Calculated properties

Calculations on rhombohedral Y2LuAlO6 in R-3 (+2% biaxial strain in the (10-10) plane, other dimensions held) with HSE06 yield a theoretical minimum vertical band gap of 5.811 eV.
With LDA, we obtain for zircon-type yttrium arsenate in I41/amd a mean atomic volume of 12.8 Å³ per atom. When it is measured, the volume is 12.40 Å³/atom (diffraction).
With rVV10, we obtain for InGaS2 in R3m (remark: without LO-TO splitting) a highest Γ-point phonon frequency of 317 cm^-1.
Calculations on orthorhombic Sr5Se4Te in Immm (+3.6% uniaxial strain along [001]) with PET-OMat-S (machine-learned potential) yield a mean atomic volume of 33.2 Å³ per atom.
Calculations on half-Heusler TiIrSb with r2SCAN yield a mean atomic volume of 19.3 Å³ per atom.
With HSE06, we obtain for rhombohedral Au3NbSeTe3 in R3m a mean atomic volume of 30.5 Å³ per atom.
Calculations on orthorhombic Hf4NiZn in Cmmm with r2SCAN yield an enthalpy of formation of -0.23 eV per atom.
With HSE06, we obtain for orthorhombic HfZr2C in Cmmm a theoretical E_gap of 0.00 eV.
With BEEF-vdW, we obtain for rhombohedral Ba2PdGe in R3m a DOS near EF (about ±0.2 eV) of 0.615 states/eV per atom and an average Fermi velocity of 3.178 10⁵ m/s.
With DD-RSH-CAM+SOC, we obtain for orthorhombic Cd3ZnTe3S in Pmm2 (+2% uniaxial strain along [001], other dimensions held) a theoretical E_gap of 1.31 eV.
Calculations on monoclinic Pd7PtB4 in Cm with r2SCAN yield an average distance d_avg from Pd to the 3 nearest atoms of 2.128 Å and an average distance d_avg from Pt to the 3 nearest atoms of 2.085 Å.
Calculations on RaPbSO6 in P312 with r2SCAN+rVV10 yield a mean atomic volume of 15.1 Å³ per atom.
Calculations on rhombohedral cesium iodate (CsIO3) in R3m (on the lattice of RbIO3) with DD-RSH-CAM yield a theoretical minimum vertical band gap of 5.394 eV. Measurements on unstrained CsIO3 (R3m) find a band gap of 4.2 eV (powder).
Calculations on monoclinic scandium dioxide (ScO2) in C2/m (+1.5% uniaxial strain along [100]) with PET-OMat-S+D3(BJ) (machine-learned potential) yield a strain energy Es of 1.695 meV atom⁻¹ and a longitudinal stress in uniaxial tension (+) or compression (−) of 3.457 GPa.
Calculations on ZrSi2O6 in Cm (on the lattice of ZrTi2O6) with r2SCAN yield a mean nearest-neighbour distance of 1.864 Å and a Si-site bond distance averaged over the first neighbor shell of 1.865 Å.
With PET-MAD-S 1.6 (machine-learned potential), we obtain for tetragonal LaRu2SiAs in I4mm (+1% biaxial strain in the (001) plane, other dimensions held) (remark: without LO-TO splitting) a highest Γ-point phonon frequency of 316 cm^-1.